First-principles data

With PBE, we obtain for Ag$_2$AuSn (space group P$\bar{6}$m2) a volume of 20 Å³ per atom.
In experiments on CaF2 (Fm-3m), the volume is 13.59 Å³/atom (298 K, diffraction). With PBE+D3(BJ)+SOC, we obtain for calcium fluoride (space group Fm$\bar{3}$m) a volume of 14 Å³ per atom.
Experimentally, unstrained ZnO (P63mc) has a volume of 11.80 Å³/atom (diffraction). Calculations on B3 zinc oxide (biaxially strained by +1.5% in the (001) plane) with rigid-ion Morse (force field) yield a volume of 12 Å³ per atom.
Experimentally, ZnTe (F-43m) has a volume of 28.22 Å³/atom (diffraction). Calculations on zinc telluride with PBE yield a volume of 30 Å³ per atom.